| compound | space group | system | functional | volume [Å³/atom] | observed |
|---|---|---|---|---|---|
| Cu4Ti3 | I4/mmm, tetragonal | -1.6% [001] uniaxial strain | SevenNet-l3i5 (machine-learned potential) | 14 | unstrained Cu4Ti3 (I4/mmm): volume 13.86 Å³/atom (diffraction) |
| MgSc2HfO6 | R3 | - | AM05 | 12 | - |
| Na2Te5 | C2/m, monoclinic | - | PET-MAD-S 1.6 (machine-learned potential) | 34 | - |
| FeCuSi | Cmcm | - | SevenNet-0 (machine-learned potential) | 12 | - |